HfZrN2 (hafnium zirconium nitride) (P4/mmm), (110)-oriented surface, 6.8 Å thick; PBE; WF: 2.30 eV
beta-Ga2O3 (C2/m); revPBE+D3(BJ); volume per atom: 10.9 A^3/atom; vs lab value: volume 10.44 Å³/atom (273 K, diffraction)